Simulation summary

alpha-cristobalite SiO2 (space group P41212); DD-r²SCANH; calculated bandgap 10.52 eV [lab value: SiO2 (quartz, P3121): band gap = 9.0 eV (approximate)]
Mg6Se2TeS3 (space group P1); hybrid DFT (HSE06); calculated bandgap 3.49 eV
Au2Al3 (space group P-3m1); DFT (r2SCAN); calculated bandgap 0.00 eV
HfTi4ZrN6 (space group P4/mmm); hybrid DFT (HSE06); calculated bandgap 0.00 eV
BaBi2B2O7 (space group R32); r²SCAN+D3(BJ)-ATM; calculated bandgap 2.94 eV
Co2C (space group Pnnm); PBEsol+DMFT; calculated bandgap 0.00 eV
Ba2Sr2ZnAu (space group P-4m2); r²SCAN+D4+SOC; calculated bandgap 0.00 eV
ordered In0.4Al0.6As0.6P0.4 (space group R3m); DFT (r2SCAN); calculated bandgap 1.82 eV
GaAl2N3 (space group Cmc21); HISS; calculated bandgap 5.74 eV [lab value: GaAl2N3 (alloy, P63mc): band gap = 4.87 eV (film, optical transmittance and reflectance)]
YScO4 (space group Cm), at 6 GPa; M06-SX; calculated bandgap 5.97 eV
Mg2RhAl2In (space group C2/m); hybrid DFT (HSE06); calculated bandgap 0.00 eV
Hf3BN2 (space group Immm); hybrid DFT (HSE06); calculated bandgap 0.00 eV
w-BAs, -1.5% uniaxial strain along [0001]; WC; calculated bandgap 0.92 eV [lab value: unstrained BAs (zincblende, F-43m): band gap = 1.82 eV]
ZrPd2Mg (space group Fm-3m); hybrid DFT (HSE06); calculated bandgap 0.00 eV
AcLaTl2Se2S2 (space group P2/m), +2.25% shear strain between [010] and [100]; hybrid DFT (HSE06); calculated bandgap 2.53 eV
Rh2In2Sn (space group P-3m1), +1.5% biaxial strain in the (0001) plane; optB86b-vdW; calculated bandgap 0.00 eV
CoRh3Se8 (space group R-3m); hybrid DFT (HSE06); calculated bandgap 0.00 eV
B35 FeGe, -2.4% uniaxial strain along [1-100]; WC; calculated bandgap 0.00 eV [lab value: unstrained FeGe (hexagonal kagome (CoSn type), P6/mmm): band gap = 0 eV (metallic, no gap)]
KBeAs (space group P-6m2); DFT (PBEsol); calculated bandgap 0.94 eV
CsLiMnTe2 (space group I-4m2), -0.8% biaxial strain in the (001) plane; evGW0@r²SCAN (remark: not the ground state); calculated bandgap 3.07 eV
Hg6Se5S (space group C2); GW (G₀W₀@r²SCAN); calculated bandgap 1.73 eV
NaMnSb (space group P4/nmm); r²SCAN+rVV10; calculated bandgap 1.17 eV
InSbGeS4 (space group R3m); hybrid DFT (HSE06); calculated bandgap 1.22 eV
Cu2SnS3 (space group Imm2), +2% biaxial strain in the (001) plane, other dimensions held; rSCAN; calculated bandgap 0.00 eV